DD-PBE0 run on AlBN2 (R3m), +3% (0001) biaxial strain, out-of-plane dimension fixed finished: calculated bandgap = 4.82 eV
hybrid DFT (HSE06) run on ZnCu2SiS4 (Pmn21), P = 5 GPa finished: calculated bandgap = 2.94 eV; vs experimental value: ZnCu2SiS4 (orthorhombic wurtz-stannite, Pmn21) at ambient pressure: optical gap = 3.25 eV (optical band edge)
hybrid DFT (HSE06) run on SnGe7 (Pmm2) (remark: doubtful) finished: calculated bandgap = 0.22 eV; vs experimental value: SnGe7 (alloy, Fd-3m): band gap = 0.49 eV (film, 4 K, photoluminescence peak)
hybrid DFT (HSE06) run on Sc5YN6 (P-3m1) finished: calculated bandgap = 0.87 eV
hybrid DFT (HSE06) run on rocksaline MoMgN2, -0.8% [11-20] uniaxial strain finished: calculated bandgap = 1.33 eV
hybrid DFT (HSE06) run on Fe3Zn (Cmmm) finished: calculated bandgap = 0.00 eV
hybrid DFT (HSE06) run on rock-salt NbC (Fm-3m), +5.4% shear strain between [110] and [001] finished: calculated bandgap = 0.00 eV; vs experimental value: unstrained NbC (NaCl type, Fm-3m): band gap = 0 eV (a metal, no gap)
LAK run on Mo2Ta2GeSi (P4mm) finished: calculated bandgap = 0.00 eV
HSE12s run on wurtzite MgTe, +1.5% (0001) biaxial strain, out-of-plane dimension fixed finished: calculated bandgap = 3.14 eV; vs experimental value: unstrained MgTe (β, wurtzite, P63mc): band gap = 3.49 eV (direct)
RS-DDH run on AlB2N3 (Cm), P = 5 GPa finished: calculated bandgap = 4.34 eV
DFT (r2SCAN) run on AlLaSe2 (P21/m) finished: calculated bandgap = 1.03 eV
TASK run on MgBe4S2Se3 (Imm2), on the lattice of CdBe4S2Se3 finished: calculated bandgap = 3.92 eV
DFT (LDA) run on Cd2OTe (Pnma) finished: calculated bandgap = 0.00 eV
DFT (LDA) run on PtCuMoTa (Pmmm) finished: calculated bandgap = 0.00 eV
DFT-PBEsol run on Al2BNP2 (Cm) (remark: doubtful: the gap is so narrow that the bands may be crossed or inverted) finished: calculated bandgap = 0.14 eV
DD-RSH-CAM run on monoclinic Ga2S3 (Cc), +2.4% biaxial strain in the (001) plane, other dimensions held finished: calculated bandgap = 3.50 eV; vs experimental value: unstrained Ga2S3 (α, monoclinic, Cc): optical gap = 3.44 eV
MN12-SX run on Mg3BN3 (P4/mmm), -1.6% biaxial strain in the (001) plane finished: calculated bandgap = 1.52 eV
HSE03 run on Sn3Ti2S4Se6 (P3m1) finished: calculated bandgap = 0.34 eV
DFT (LDA) run on Ga3InPSbAs2 (Pmm2) finished: calculated bandgap = 0.16 eV
optB88-vdW run on Ba2LaRuO6 (R-3), -1% uniaxial strain along [11-20] (remark: not the ground state) finished: calculated bandgap = 0.16 eV
DFT-PBEsol run on Ta3W4Mo (Pmm2) finished: calculated bandgap = 0.00 eV
PBEsol+DMFT run on BaAuNiGa (R3m) finished: calculated bandgap = 0.00 eV
DFT-PBEsol run on ScAlN2 (C2/m), +3% (100) biaxial strain, out-of-plane dimension fixed finished: calculated bandgap = 0.78 eV
DFT (r2SCAN) run on MgB2GeN4 (I-42m), +2.4% uniaxial strain along [100] finished: calculated bandgap = 3.58 eV
hybrid DFT (HSE06) run on Ga2PN (P4/mmm) finished: calculated bandgap = 0.00 eV
hybrid DFT (HSE06) run on Rb2PoI6 (I4/m) finished: calculated bandgap = 2.44 eV
PBEsol+DMFT run on Fe7NiN2 (I4/mmm) finished: calculated bandgap = 0.00 eV
hybrid DFT (HSE06) run on Sb3Al2N5 (I-4m2), in the unit cell of In3Al2N5 finished: calculated bandgap = 0.00 eV
HSE06+D3 run on GaInSeTe (P3m1) finished: calculated bandgap = 0.91 eV
GW (G₀W₀@HSE06) run on SnHgAg2S3Se (Cm) finished: calculated bandgap = 0.92 eV
SCAN run on SnNiSb (R-3m) finished: calculated bandgap = 0.00 eV
hybrid DFT (HSE06) run on WNbC (P4/nmm) finished: calculated bandgap = 0.00 eV